DFT results

CaGeO3 [R-3] (ion: Cu, by: interstitial, directions: 1) was studied in r2SCAN (on a learned potential's structures, which DFT didn't relax again where its forces were small, with any size correction from that potential's own relaxations), where its copper interstitial migration energy along the most favorable pathway equals 1.92 eV.

Within r2SCAN+U, at 300 K with vibrations, brunogeierite (Fe2GeO4) is found to have a vibrationally corrected r²SCAN+U equilibrium volume at 300 K of 10.83 A^3/atom. In the lab, it shows a volume of 10.63 Å³/atom (diffraction).

Ca5Zn7Mo6O30 [P-1] was studied in DFT (r2SCAN), where its self-trapping energy of the electron polaron equals 1.14 eV, its electron polaron level below the CBM equals 2.29 eV and its self-trapping energy EST of an electron polaron on a metal or metalloid atom equals 1.14 eV.

Within DFT (r2SCAN), the (001) surface of β-VO(PO4) [Pnma] is found to have a γ_surf of 0.66 J/m^2.

Within hybrid DFT (HSE06), CdZn3(NH2)2F6 [Pmn21] is found to have a magnetic moment per atom of 0.00 Bohr magnetons per atom.

The (010) surface of YBiTeO6 [P212121] (slab: large) was studied in the study of adsorption in HSE06+D4 (starting from r2SCAN's structures), where its E_ads of OH (HSE06+D4) equals 2.06 eV.

Within DFT (r2SCAN), ZrFe2Si2 [I4/mmm] is found to have an energy relative to the most stable decomposition products of -11 meV atom⁻¹.

The (2-1-11) surface of Li17N6H [P31m] was studied in DFT (r2SCAN) (remark: may be polar), where its γ_surf equals 0.79 J/m^2.

Within DFT (r2SCAN), Ca5V3O13 [P-6] is found to have an ε∞ (r2SCAN) of 3.38.

Within r2SCAN+U, Rh2Mo3O12 [R-3] is found to have a density ρ of 3.98 g/cm3 and an energy relative to the most stable decomposition products of 30 meV atom⁻¹.

Within r2SCAN+rVV10, Cs2GeCl4 [Fmm2] is found to have a volume of 33.9 A^3/atom.

A neutral O vacancy in AcInO3 [Pnma] was studied in DFT (r2SCAN), where its vacancy-induced change in total magnetic moment equals 0.00 Bohr magnetons.